{"compound": "ScRhSe", "space_group": "F-43m", "method": "r²SCAN", "shear modulus [GPa]": 39, "Young's modulus [GPa]": 107}
{"compound": "Te20O41", "space_group": "P1", "method": "B3LYP", "net moment [μB/atom]": 0.0}
{"compound": "tantalum digermanide (TaGe2)", "space_group": "I4/mmm", "method": "r²SCAN", "net moment [μB/atom]": 0.0}
{"compound": "ReRh", "space_group": "Pbcm", "method": "r²SCAN", "energy of formation [eV/atom]": -0.2}
{"compound": "Ba4Tb8Rh14Ir9 (001)", "space_group": "P2/m", "method": "r²SCAN", "work function [eV]": 2.0}
{"compound": "KLa4Te5", "space_group": "R-3m", "method": "r2SCAN+rVV10", "net moment [μB/atom]": 0.0}
{"compound": "LiPtAl2", "space_group": "Fm-3m", "method": "r²SCAN", "density [g/cm³]": 7.69, "energy above competing phases [meV/atom]": -23, "cohesive energy [eV/atom]": 4.50, "states at Fermi level [per eV per atom]": 0.23}
{"compound": "BaSr2Ge3O9", "space_group": "P-1", "method": "HSE", "calculated least direct gap [eV]": 5.05}
{"compound": "Y2Zr3CN4 (10-110)", "space_group": "R3m", "method": "r²SCAN", "adsorption energy of whole NH3 in r2SCAN [eV]": -0.80}
{"compound": "In3GaO6 (010)", "space_group": "Pna2_1", "method": "r²SCAN", "surface energy [J/m2]": 1.4}
{"compound": "Rb2Cd2O3", "space_group": "C2/m", "method": "r²SCAN", "net moment [μB/atom]": 0.0}
{"compound": "Ba4Be3SiO6N2", "space_group": "C2/m", "method": "G0W0 from r2SCAN", "calculated band gap by G0W0 [eV]": 4.51}
{"compound": "CaTiO3", "space_group": "R-3", "method": "r²SCAN", "shear modulus [GPa]": 66, "Young's modulus [GPa]": 173, "expt.": "CaTiO3 (perovskite, Pnma): shear modulus = 104 GPa (isotropic aggregate)"}
{"compound": "Hg3CdSn4(BO3)8", "space_group": "R-3", "method": "G0W0 with the Bethe-Salpeter equation (from r2SCAN)", "calculated optical gap by G0W0 and the Bethe-Salpeter equation [eV]": 4.07, "calculated binding energy of the exciton that the optical gap counts [eV]": 0.40}
{"compound": "WNi5Cu3", "space_group": "Pmmn", "method": "r²SCAN", "energy of formation [eV/atom]": 0.0}
{"compound": "germanium (Ge)", "space_group": "I-43m", "method": "r2SCAN+rVV10", "density [g/cm³]": 4.87, "energy above competing phases [meV/atom]": 113, "cohesive energy [eV/atom]": 3.95, "expt.": "Ge (Fd-3m): density = 5.36 g/cm³ (298 K); Ge (diamond, Fd-3m): cohesive energy = 3.88 eV per atom (0 K)"}
{"compound": "Cu3Ga2IrO6", "space_group": "C2/m", "method": "HSE", "calculated band gap [eV]": 2.4}
{"compound": "Ca2BiCl", "space_group": "I41/amd", "method": "r²SCAN", "energy of formation [eV/atom]": -1.6}
{"compound": "Cd4Te3Se", "space_group": "Pmn21", "method": "r²SCAN", "volume [Å³/atom]": 34}
{"compound": "ZnInS2Cl", "space_group": "P-4", "method": "HSE", "energy of formation [eV/atom]": -0.9}
{"compound": "6H-strontium manganite", "space_group": "P6_3/mmc", "method": "r2SCAN+U", "energy of formation [eV/atom]": -2.5}
{"compound": "2H-copper indium oxide", "method": "r²SCAN", "energy of formation [eV/atom]": -1.3}
{"compound": "GdCuAuGe24Si32P5", "space_group": "P1", "method": "r²SCAN", "remark": "the magnetic order is undecided", "largest atomic moment [μB]": 7.00, "magnetisation [T]": 0.06, "lead of parallel spins over the best other order [meV per magnetic atom]": 0.0}
{"compound": "WOTe7Cl5", "space_group": "Pcca", "method": "HSE", "calculated band gap [eV]": 1.4}
{"compound": "MoN", "space_group": "P63/mmc", "method": "r²SCAN", "shear modulus [GPa]": 227, "Young's modulus [GPa]": 567, "expt.": "MoN (P63mc): shear modulus = 190 GPa (ultrasonic sound velocities)"}
{"compound": "V5W4S", "space_group": "Amm2", "method": "GGA-PBEsol", "volume [Å³/atom]": 14}
{"compound": "Mo13Sn2", "space_group": "I4/mmm", "method": "r²SCAN", "energy of formation [eV/atom]": 0.1}
{"compound": "Mn3V3O8", "space_group": "P2/c", "method": "r²SCAN", "energy of formation [eV/atom]": -2.4}
{"compound": "Ni3Ga", "space_group": "Pm-3m", "system": "(111) surface", "method": "r²SCAN", "work function [eV]": 4.8}
{"compound": "NaHf2N3", "space_group": "P6_3/mmc", "method": "r²SCAN", "volume [Å³/atom]": 13}
{"compound": "GaSb3O6", "space_group": "P-1", "method": "r²SCAN", "volume [Å³/atom]": 17}
{"compound": "LaPdIn", "space_group": "P-62m", "system": "(11-21) surface", "method": "RPBE", "adsorption energy of CH3 by RPBE [eV]": 0.66}